First-principles data

| Formula | Space group | Case | Functional | V/N [A^3/atom] | experimental value |
|---|---|---|---|---|---|
| TiAl3N4 | No. 221 | - | PET-OMat-S (machine-learned potential) | 8.8 | - |
| La4ZnAg5 | No. 38 | - | PBEsol | 24.5 | - |
| Hf2GaN | No. 194 | - | HSE06 | 15.4 | - |
| EuNiSn3 | No. 107 | +1.6% biaxial strain in the (001) plane | r²SCAN | 24.3 | - |
| magnesium selenide (MgSe) | No. 217 | - | LDA | 32.0 | - |
| ZnY2Pd3 | No. 123 | -1% biaxial strain in the (001) plane | r²SCAN | 18.8 | - |
| Ga3B3As4P2 | No. 156 | - | SevenNet-l3i5 (machine-learned potential) | 17.3 | - |
| Ti2In | Cmcm | - | r²SCAN | 18.4 | - |
| NiSbO2 | No. 20 | no spin | r²SCAN | 13.3 | - |
| ZrSb2O6F2 | No. 164 | - | r2SCAN+D3(BJ) | 14.5 | - |
| tetragonal dimolybdenum boride | - | -1.5% biaxial strain in the (100) plane | PBEsol | 11.8 | unstrained Mo2B (I4/mcm): volume = 12.15 Å³/atom (diffraction) |
| BaSc2Te4O12 | No. 2 | - | PBEsol | 16.5 | - |
| Ni8As2P | No. 12 | - | r²SCAN | 11.4 | - |
| BTe3O3F15 | No. 176 | +1.5% biaxial strain in the (0001) plane | r2SCAN+D3(BJ) | 14.6 | unstrained BTe3O3F15 (P63/m): volume = 15.40 Å³/atom (diffraction) |
| CaYLi2In2 | No. 164 | - | r²SCAN | 25.3 | - |
| LaNiSb | No. 194 | - | PET-OMat-S (machine-learned potential) | 23.8 | - |
| NbAu | No. 123 | - | LDA | 16.6 | - |
| AlVTa2O8 | No. 82 | - | SevenNet-l3i5 (machine-learned potential) | 10.2 | - |
| NbNiGe | No. 129 | - | PBEsol | 14.0 | - |
| Mg4S2SeTe | P3m1 | -1% biaxial strain in the (0001) plane | PBEsol | 25.6 | - |
| La2CoRu2Ni | C2/m | - | MACE-MPA-0 (machine-learned potential) | 17.9 | - |
| PtCuPTe2 | No. 36 | -2% biaxial strain in the (100) plane | PET-OMat-S (machine-learned potential) | 21.6 | - |
| Ga2Al4P3Sb3 | No. 115 | P-4m2 order with 22% unlike pairs | PBEsol | 24.4 | - |
| CaSrTi2O6 | No. 121 | at 4 GPa | MACE-MPA-0 (machine-learned potential) | 11.6 | - |